{"compound": "NiSrBa", "space_group": "P21/m, monoclinic", "method": "r2SCAN+rVV10", "net magnetization [μB per atom]": 0.00}
{"compound": "Sr2Nb2O7", "space_group": "Cmc21", "system": "neutral Nb vacancy, Nb-rich", "method": "r2SCAN", "defect formation enthalpy ΔH_f [eV]": 13.53}
{"compound": "LiH2SeI", "space_group": "P21, monoclinic", "method": "optB86b-vdW", "atomic volume [Å³/atom]": 23.1}
{"compound": "K3V5O14", "space_group": "P31m", "method": "r2SCAN", "electron polaron level depth (E_CBM − ε_pol) [eV]": 1.19, "energy gain on self-trapping of an excess electron [eV]": 0.52}
{"compound": "Er2SiI2", "space_group": "R-3m, rhombohedral", "method": "HSE06+D3", "remark": "4f levels left out", "computed minimum direct band gap [eV]": 0.78, "computed fundamental gap including spin–orbit effects [eV]": 0.20}
{"compound": "Th2LaAs3", "space_group": "Immm, orthorhombic", "system": "(010) facet", "method": "r2SCAN+rVV10", "surface energy [J m-2]": 0.97}
{"compound": "Tb5TlTe4", "space_group": "I4/m, tetragonal", "system": "point defect Co_i", "method": "r2SCAN+rVV10", "remark": "4f moments left out", "Co binding energy (one added atom) [eV]": -1.06, "V(host + one Co atom) − V(host) [Å^3]": 6.5, "total magnetic moment of the cell with one extra Co atom relative to the pristine cell [μ_B]": 0.00}
{"compound": "cubic CdS", "space_group": "F-43m, cubic", "system": "point defect H_i", "method": "r2SCAN, against HSE06's band edges", "donor ionization energy ΔE_D from the conduction band edge [eV]": 0.07, "deepest defect level measured from the nearest band edge [eV]": 0.07, "E_A − E_V [eV]": 2.04, "formation energy of interstitial H⁺ with the Fermi level at the valence band maximum [eV]": 0.16}
{"compound": "Ga2InTe3", "space_group": "C2/m, monoclinic", "method": "mBJ", "computed difference between the lowest direct gap and the fundamental band gap in mBJ [eV]": 0.02}
{"compound": "GaSc3N2", "space_group": "P63/mmc, hexagonal", "system": "(0001) facet", "method": "r2SCAN+rVV10", "surface energy [J m-2]": 2.20}
{"compound": "SnZn2O4", "space_group": "R-3, rhombohedral", "method": "r2SCAN", "elastic shear modulus [GPa]": 35, "Young's modulus (Y) [GPa]": 93}
{"compound": "SmK3Cl6", "space_group": "R3, rhombohedral", "method": "HSE06", "remark": "4f levels left out", "computed minimum direct band gap [eV]": 6.80, "computed fundamental gap including spin–orbit effects [eV]": 6.72}
{"compound": "Zr4Bi2O11", "space_group": "C2/c, monoclinic", "method": "r2SCAN", "lowest antisite pair formation energy [eV]": 2.14}
{"compound": "Al15FeGe16O48", "space_group": "P312, trigonal", "method": "r2SCAN", "elastic shear modulus [GPa]": 76, "Young's modulus (Y) [GPa]": 193}
{"compound": "As", "space_group": "R-3m, rhombohedral", "system": "NSP calculation", "experimental value": "As (grey amorphous): band gap 1.2 eV (300 K)", "method": "r2SCAN", "computed energy gap [eV]": 0.63}
{"compound": "LiGeBO4", "space_group": "I-4, tetragonal", "method": "HSE06", "computed energy gap [eV]": 6.79}
{"compound": "L12 Al3Sc", "experimental value": "formation enthalpy -174 kJ/mol, or -0.451 eV/atom (L12 ordered cubic, 300 K)", "method": "r2SCAN", "ΔE_f [eV atom⁻¹]": -0.48}
{"compound": "wurtzite BP", "space_group": "P63mc", "system": "(10-10) surface", "method": "r2SCAN", "ionization potential (IP) [eV]": 5.05}
{"compound": "Zn3TeSe2", "space_group": "Cc, monoclinic", "method": "an optimally tuned hybrid with spin-orbit coupling", "computed energy gap [eV]": 2.64}
{"compound": "MoSn7Ag16Te16Se8", "space_group": "Pm, monoclinic", "method": "r2SCAN+rVV10", "D_calc [g/cm^3]": 6.00, "E_compound − E_competing phases [meV per atom]": 101, "E_coh [eV atom⁻¹]": 3.10, "DOS at the Fermi level [per eV per atom]": 0.00}
{"compound": "BiLa6S4", "space_group": "Cmcm, orthorhombic", "system": "NSP calculation", "method": "r2SCAN+rVV10", "computed energy gap [eV]": 0.00}
{"compound": "Mg2Mn2Ta2O9", "space_group": "P-3c1", "method": "r2SCAN", "bulk elastic modulus [GPa]": 159}
{"compound": "Ba2Ta6O21Te2", "space_group": "C2/m, monoclinic", "system": "point defect V_O", "method": "the study of a defect (r2SCAN, against HSE06's band edges)", "mid-gap defect formation enthalpy ΔH_f(V_O) under extreme oxygen-poor growth conditions [eV]": 0.47}
{"compound": "GaAu3U2", "space_group": "C2/c, monoclinic", "method": "r2SCAN", "D_calc [g/cm^3]": 15.15, "E_compound − E_competing phases [meV per atom]": -29, "E_coh [eV atom⁻¹]": 4.51, "DOS at the Fermi level [per eV per atom]": 0.61}
{"compound": "Cu3Si", "space_group": "P63/mmc, hexagonal", "experimental value": "Cu3Si (phase not stated): formation enthalpy -13.6 kJ/mol", "method": "r2SCAN", "ΔE_f [eV atom⁻¹]": -0.05}
{"compound": "Gd3Si2O8Br", "space_group": "Pnma, orthorhombic", "system": "neutral point defect V_Si", "method": "r2SCAN", "change in total supercell magnetisation on introducing a vacancy [μ_B]": 2}
{"compound": "AlS", "space_group": "R3m", "method": "r2SCAN+D4", "elastic shear modulus [GPa]": 21, "Young's modulus (Y) [GPa]": 51}
{"compound": "NiHfSi", "space_group": "Pnma, orthorhombic", "method": "r2SCAN", "mean energy for a set of vacant lattice sites [eV]": 2.50}
{"compound": "Sn3Ba5", "space_group": "I4/mcm, tetragonal", "system": "(001) facet", "method": "r2SCAN", "surface energy [J m-2]": 0.53}
{"compound": "ZrBe2", "space_group": "P6/mmm", "system": "(10-12) surface", "method": "r2SCAN+rVV10", "surface energy [J m-2]": 2.44}
{"compound": "Al2RhMn", "space_group": "I4/mmm, tetragonal", "system": "neutral point defect V_Mn", "method": "r2SCAN", "change in total supercell magnetisation on introducing a vacancy [μ_B]": 3.61}
{"compound": "LaRhO3", "space_group": "Cmcm", "experimental value": "LaRhO3 (perovskite, Pnma): band gap 1.6 eV (approximate value)", "method": "HSE06", "computed minimum direct band gap [eV]": 2.50}